When TiP2O6F2 [P-3] is calculated with HSE06+D3 (remark: doubtful: two programs disagree under rVV10), the lattice constant c is 6.288 Å. We ran DFT (r2SCAN) on LiCuGa2Se4 [I-4] (+0.75% uniaxial strain along [110]) and found that its lattice constant c is 11.00 Å, its density is 4.851 g/cm³, its mean distance to the nearest neighbour is 2.432 Å, its shortest distance from Ga to its first shell of neighbours is 2.419 Å, its longest distance from Ga to its first shell of neighbours is 2.432 Å and its mean transverse strain is -0.211 %. We ran DFT (r2SCAN) on TaVMoRu [P4mm] (+1% biaxial strain in the (100) plane) and found that its lattice constant c is 6.289 Å, its density is 11.67 g/cm³, its mean distance to the nearest neighbour is 2.674 Å, its shortest distance from V to its first shell of neighbours is 2.635 Å, its longest distance from V to its first shell of neighbours is 2.708 Å and its strain normal to the (100) plane is -0.622 %. We ran DFT (r2SCAN) on SrRbCO3F [#187] ((10-10)-plane biaxial strain: +1%) and found that its lattice constant c is 4.842 Å, its density is 3.553 g/cm³, its mean distance to the nearest neighbour is 1.854 Å, its shortest distance from F to its first shell of neighbours is 2.421 Å, its longest distance from F to its first shell of neighbours is 2.421 Å and its strain normal to the (10-10) plane is -0.622 %. Experimentally, unstrained SrRbCO3F (P-6m2) has a = 5.3, c = 4.79 Å. We ran hybrid DFT (HSE06) on Ga2Te5 (digallium pentatelluride) [#87] (uniaxial strain ε = +1.5% along [100]) and found that its lattice constant c is 6.908 Å, its density is 5.563 g/cm³, its mean distance to the nearest neighbour is 2.700 Å, its shortest distance from Ga to its first shell of neighbours is 2.647 Å, its longest distance from Ga to its first shell of neighbours is 2.650 Å and its mean transverse strain is 0.070 %. Measurements on unstrained Ga2Te5 (tetragonal, I4/m) find a = 7.913, c = 6.848 Å and a density of 5.85 g/cm³ (single crystal, directly measured density). When Hg4SiGe3Te4 [#156] is calculated with r2SCAN+rVV10 (remark: doubtful: two programs disagree under rVV10), the lattice constant c is 5.432 Å. When InB4NAs4 [#160] ((10-10)-plane biaxial strain: +1.2%) is calculated with DFT (r2SCAN), the lattice constant c is 42.67 Å, the density is 5.414 g/cm³, the mean distance to the nearest neighbour is 1.985 Å, the shortest distance from B to its first shell of neighbours is 1.548 Å, the longest distance from B to its first shell of neighbours is 2.103 Å and the strain normal to the (10-10) plane is -0.417 %. When ZnCuAgSiSe4 [#82] ((100)-plane biaxial strain: -0.5%) is calculated with hybrid DFT (HSE06), the lattice constant c is 11.64 Å, the density is 5.275 g/cm³, the mean distance to the nearest neighbour is 2.380 Å, the shortest distance from Si to its first shell of neighbours is 2.297 Å, the longest distance from Si to its first shell of neighbours is 2.297 Å and the strain normal to the (100) plane is 0.603 %. When InBiS3 [#11] ((010)-plane biaxial strain: +1.6%) is calculated with DFT (r2SCAN) (remark: doubtful: two programs disagree under PBEsol), the lattice constant c is 10.19 Å. When InHgSe [#187] is calculated with DFT (r2SCAN) (remark: doubtful), the lattice constant c is 14.23 Å. When Ag2KSbSe4 [#121] ((100)-plane biaxial strain: -1%) is calculated with DFT (r2SCAN), the lattice constant c is 8.923 Å, the density is 4.880 g/cm³, the mean distance to the nearest neighbour is 2.634 Å, the shortest distance from K to its first shell of neighbours is 3.419 Å, the longest distance from K to its first shell of neighbours is 3.419 Å and the strain normal to the (100) plane is 4.008 %. When chalcopyrite copper aluminum ditelluride ((100)-plane biaxial strain: -3%) is calculated with hybrid DFT (HSE06), the lattice constant c is 11.65 Å, the density is 5.340 g/cm³, the mean distance to the nearest neighbour is 2.589 Å, the shortest distance from Te to its first shell of neighbours is 2.581 Å, the longest distance from Te to its first shell of neighbours is 2.613 Å and the strain normal to the (100) plane is 3.271 %. In experiments on unstrained CuAlTe2 (chalcopyrite, I-42d), a = 5.96, c = 11.77 Å (298 K) and the density is 5.47 g/cm³ (298 K). We ran DFT (r2SCAN) on YCdRbF6 [#149] (remark: doubtful: two programs disagree under PBEsol) and found that its lattice constant c is 5.740 Å. We ran r2SCAN+D3(BJ) on RbH2I [#59] (remark: doubtful) and found that its lattice constant c is 7.896 Å. When Ga5InSb6 [#156] ((10-10)-plane biaxial strain: -1%) is calculated with DFT (r2SCAN), the lattice constant c is 21.46 Å, the density is 5.614 g/cm³, the mean distance to the nearest neighbour is 2.656 Å, the shortest distance from In to its first shell of neighbours is 2.745 Å, the longest distance from In to its first shell of neighbours is 2.807 Å and the strain normal to the (10-10) plane is 0.576 %. We ran DFT (r2SCAN) on AlIn4As4Sb [#160] (remark: doubtful: two programs disagree under PBEsol) and found that its lattice constant c is 53.10 Å. We ran DFT (r2SCAN) on Mn2PtGe [P4/mmm] (-2.4% uniaxial strain along [100]) and found that its lattice constant c is 3.896 Å, its density is 10.59 g/cm³, its mean distance to the nearest neighbour is 2.733 Å, its shortest distance from Mn to its first shell of neighbours is 2.733 Å, its longest distance from Mn to its first shell of neighbours is 2.780 Å and its mean transverse strain is 0.898 %. We ran DFT (PBEsol) on CdSe [P3121] and found that its lattice constant c is 9.760 Å. When TlAsF4 [#5] is calculated with DFT (r2SCAN), the lattice constant c is 6.312 Å, the density is 5.257 g/cm³, the mean distance to the nearest neighbour is 1.988 Å and the mean distance from As to its 4 nearest neighbours is 1.848 Å. When NbTiPd2Cu2Al2 [P-4m2] is calculated with DFT (r2SCAN) (remark: doubtful: two programs disagree under PBEsol), the lattice constant c is 6.320 Å. When MoSi2-type AlAu2 is calculated with DFT (r2SCAN) (remark: doubtful), the lattice constant c is 8.824 Å. When LuKSe2 [#164] ((10-10)-plane biaxial strain: -1%) is calculated with DFT (r2SCAN), the lattice constant c is 7.729 Å, the density is 5.552 g/cm³, the mean distance to the nearest neighbour is 2.938 Å, the shortest distance from K to its first shell of neighbours is 3.293 Å, the longest distance from K to its first shell of neighbours is 3.295 Å and the strain normal to the (10-10) plane is 0.556 %. When Zn3MgO4 [#121] (uniaxial strain ε = +1% along [100]) is calculated with DFT (r2SCAN), the lattice constant c is 9.063 Å, the density is 4.981 g/cm³, the mean distance to the nearest neighbour is 1.968 Å, the shortest distance from Mg to its first shell of neighbours is 1.961 Å, the longest distance from Mg to its first shell of neighbours is 1.961 Å and the mean transverse strain is -0.435 %. We ran hybrid DFT (HSE06) on OsFrF6 [#166] ((10-10)-plane biaxial strain: +1%) and found that its lattice constant c is 8.518 Å, its density is 5.187 g/cm³, its mean distance to the nearest neighbour is 2.050 Å, its shortest distance from F to its first shell of neighbours is 1.880 Å, its longest distance from F to its first shell of neighbours is 1.881 Å and its strain normal to the (10-10) plane is -0.637 %. When VNbMgO2F8 [#8] (uniaxial strain ε = +1.2% along [100]) is calculated with r2SCAN+D3(BJ) (remark: doubtful: two programs disagree under rVV10), the lattice constant c is 7.580 Å. We ran HSE06+D3 on gamma-InSe [R3m] (-3% uniaxial strain along [1-100]) and found that its lattice constant c is 25.90 Å, its density is 5.424 g/cm³, its mean distance to the nearest neighbour is 2.620 Å, its shortest distance from Se to its first shell of neighbours is 2.620 Å, its longest distance from Se to its first shell of neighbours is 2.635 Å and its mean transverse strain is 0.735 %. In experiments on unstrained InSe (rhombohedral, R3m), c = 24.85 Å and the density is 5.53 g/cm³. We ran DFT (r2SCAN) on Co4Mn3Ge [#139] ((100)-plane biaxial strain: +0.8%) and found that its lattice constant c is 11.49 Å, its density is 8.457 g/cm³, its mean distance to the nearest neighbour is 2.457 Å, its shortest distance from Co to its first shell of neighbours is 2.451 Å, its longest distance from Co to its first shell of neighbours is 2.486 Å and its strain normal to the (100) plane is -0.504 %. When MoZnN2 [#186] ((10-10)-plane biaxial strain: +2%) is calculated with DFT (r2SCAN), the lattice constant c is 11.64 Å, the density is 7.276 g/cm³, the mean distance to the nearest neighbour is 2.011 Å, the shortest distance from Zn to its first shell of neighbours is 1.917 Å, the longest distance from Zn to its first shell of neighbours is 2.160 Å and the strain normal to the (10-10) plane is -1.077 %. We ran DFT (r2SCAN) on GeSi8C [#160] ((10-10)-plane biaxial strain: +1%) and found that its lattice constant c is 46.39 Å, its density is 2.748 g/cm³, its mean distance to the nearest neighbour is 2.227 Å, its shortest distance from Si to its first shell of neighbours is 1.921 Å, its longest distance from Si to its first shell of neighbours is 2.410 Å and its strain normal to the (10-10) plane is -0.580 %. When AgLa2Y [P4mm] is calculated with DFT (r2SCAN) (remark: doubtful), the lattice constant c is 9.001 Å. When BeCdO2 [I-42d] (-2% uniaxial strain along [100]) is calculated with DFT (r2SCAN), the lattice constant c is 7.811 Å, the density is 6.108 g/cm³, the mean distance to the nearest neighbour is 1.798 Å, the shortest distance from Cd to its first shell of neighbours is 2.214 Å, the longest distance from Cd to its first shell of neighbours is 2.224 Å and the mean transverse strain is 0.929 %. When D019 SnNi3 ((10-10)-plane biaxial strain: -1.6%) is calculated with DFT (r2SCAN), the lattice constant c is 4.141 Å, the density is 9.944 g/cm³, the mean distance to the nearest neighbour is 2.514 Å, the shortest distance from Sn to its first shell of neighbours is 2.582 Å, the longest distance from Sn to its first shell of neighbours is 2.643 Å and the strain normal to the (10-10) plane is 1.427 %. In experiments on unstrained SnNi3 (Mg3Cd type (D0_19), low-temperature form, P63/mmc), a = 5.286, c = 4.242 Å.